Computed values

Cu<sub>3</sub>Sn in P6<sub>3</sub>/mmc, Sb-for-Sn substitution (SbSn), substitution level 1/6 by DFT-LDA => electronic density of states near the Fermi level (within about 0.4 eV) 0.259 states/eV per atom
CoPt, (11-20) thin film, t<sub>film</sub> ≈ 8 Å, surface ∥ parent {110}_cubic by r²SCAN => electronic density of states near the Fermi level (within about 0.2 eV) 0.951 states/eV per atom, spin polarization near E<sub>F</sub> -71.07 %, maximum local spin moment 2.164 Bohr magnetons
GeSiN<sub>2</sub>O in P2<sub>1</sub>, S-for-N substitution (SN) (next to 1 Ge and 2 Si), 25% S-doped by GGA-PBEsol => total magnetic moment per cell 0.982 Bohr magnetons, maximum local spin moment 0.140 Bohr magnetons
HfTi<sub>2</sub>N<sub>3</sub> in R32 by MS2 (remark: doubtful: it includes the strain energy of another functional's geometry) => formation enthalpy -1.47 eV/atom
NaLi2Sc3N3Cl3 in Cm by PET-MAD-S 1.6 (machine-learned potential) => arithmetic mean of the Voigt and Reuss shear moduli 43.12 GPa, isotropic Young's modulus in the Voigt–Reuss–Hill (VRH) scheme 107.0 GPa, largest normal-mode wavenumber at the simulation cell's Brillouin-zone center 584.5 1/cm, ΔH<sub>mix</sub> relative to NaScNCl (R3m) and LiScNCl (R3m) 6.724 meV atom⁻¹, polycrystalline Poisson's ratio ν (Hill average) 0.241, polycrystalline longitudinal sound velocity 6.498 km/s
NbWMo in Cmcm by GGA-PBE => electronic density of states near the Fermi level (within about 0.2 eV) 0.467 states/eV per atom
(100)-oriented KAuS surface in Cmcm, 6.3 Å slab by r²SCAN => surface energy σ 0.22 J m-2
SnSiGe<sub>2</sub>S<sub>4</sub>Se<sub>4</sub> in Pm, neutral missing S atom (VS) (next to 1 Ge and 2 Si), cell size N<sub>atoms</sub> = 24 by PBE+D3(BJ) (remark: doubtful) => electronic density of states near the Fermi level (within about 0.4 eV) 0.149 states/eV per atom
Ga2Al3As5 in R3m, (11-20) surface, 4.1 Å film by GGA-PBE => surface energy σ 0.51 J m-2
In<sub>2</sub>GaAlSb<sub>4</sub> in Pmm2 by r²SCAN => volume 32.1 Å3/atom
Be<sub>3</sub>MgO<sub>4</sub> in I-42m, Ga-for-Mg substitution (GaMg), substitution level 1/8 by GGA-PBE => total magnetic moment per cell 0.996 Bohr magnetons, maximum local spin moment 0.129 Bohr magnetons
Pb2SeSO6 in Pm by GGA-PBEsol => B<sub>0</sub> 55 GPa
(10-10)-oriented 4H-silicon carbide surface in P6<sub>3</sub>mc, 5.3 Å film with H-terminated surfaces by PET-OMat-S (machine-learned potential) => surface energy γ relative to the bulk crystal and gas-phase H<sub>2</sub> -0.169 J m-2
fluorite-type CoSi2 in Fm-3m by GGA-PBE => electronic density of states near the Fermi level (within about 0.2 eV) 0.342 states/eV per atom, mean magnitude of the group velocity on the Fermi surface 7.451 10⁵ m/s
spinel tin nitride in Fd-3m, neutral missing Sn atom (VSn) (4-fold site), cell size N<sub>atoms</sub> = 28 by HSE => theoretical widest gap in the density of states around E<sub>F</sub> 0.664 eV, theoretical ε(lowest unoccupied) − ε(highest occupied) 0.000 eV, total magnetic moment per cell 4 Bohr magnetons, maximum local spin moment 0.617 Bohr magnetons [measured: undoped Sn3N4 (Fd-3m): band gap 1.6 eV (powder, soft X-ray absorption and emission spectroscopy)]
SnCd2Se2Te in P-3m1, (11-20) surface, 4.2 Å film by GGA-PBEsol => E<sub>vac</sub> − E<sub>VBM</sub> 5.35 eV